Q: What does r²SCAN give for Ag1 Au2 Sn1 in P-6m2, #187?
A: The mean density of states in a window of roughly ±0.2 eV centred on EF is 0.295 states/eV per atom and the ⟨vF⟩ is 11.82 10⁵ m/s.

Experiment gives Sn0.125Ge0.875 (alloy, diamond cubic, biaxially strained, Fd-3m) a highest zone-centre phonon of 295 cm⁻¹ (film, 125 K, Raman spectroscopy).
Task: estimate the MACE-MPA-0 (machine-learned potential) result for ordered Sn0.125Ge0.875 in P-43m, #215 (remark: without LO-TO splitting).
Answer: highest phonon wavenumber at q = 0 (without LO–TO splitting) 252 cm^-1

Task: estimate the PBE+D4 result for tetragonal MgH2 (pressurized to 4 GPa).
Answer: calculated energy gap 3.77 eV

Task: estimate the GGA-PBE result for ordered Sn0.1Ge0.7Si0.2 in R3m, #160.
Answer: mean density of states in a window of roughly ±0.2 eV centred on EF 0.051 states/eV per atom

In the lab, W0.5Mo0.5Se2 (alloy, P63/mmc) shows a smallest direct gap of 1.56 eV (optical absorption at room temperature).
Task: estimate the DFT-LDA result for ordered W0.5Mo0.5Se2 in P-6m2, #187.
Answer: calculated Eg (direct) 1.395 eV

Q: What does GGA-PBE give for Ag4 Ge2 Zr3 in P-62m, #189 ((0001) biaxial strain, ε = -1%)?
A: The lattice parameter a is 6.873 Å, the unit-cell edge length c is 4.132 Å, the density ρ is 8.353 g/cm³, the avg. NN distance rNN is 2.711 Å, the distance from germanium to the closest atom in its first coordination shell is 2.600 Å and the longest Ge bond length in the first coordination shell is 2.915 Å.

Q: What does DFT-LDA give for InGa4AlN6 in Cm?
A: The calculated Eg (direct) is 1.661 eV.

Q: What does r²SCAN+rVV10 give for Mg7Mn in Fm-3m (remark: not the ground state)?
A: The magnetic moment per atom is 0.53 Bohr magnetons per atom.

Q: What does GGA-PBE give for Cl1 Mn2 P1 in R-3m, #166 (pressurized to 3 GPa)?
A: The magnetic moment per atom is 0.00 Bohr magnetons per atom.

Q: What does GGA-PBEsol give for Sn3Ge9Si4 in P3m1?
A: The lattice parameter a is 4.077 Å, the unit-cell edge length c is 26.78 Å, the density ρ is 4.832 g/cm³ and the avg. NN distance rNN is 2.460 Å.

In experiments on In0.5Ga0.5As (alloy, F-43m), the band gap is 0.72 eV (polycrystal, 300 K, direct, n = 5e16 to 2.5e18 cm-3, photoconductivity).
Task: estimate the GGA-PBE result for ordered In0.5Ga0.5As in C2, #5 (C2 ordering).
Answer: calculated energy gap 0.00 eV

Q: What does GGA-PBEsol give for Ca1 O4 Te1 in Cmcm, #63?
A: The effective mass of electrons is 0.48 m_0.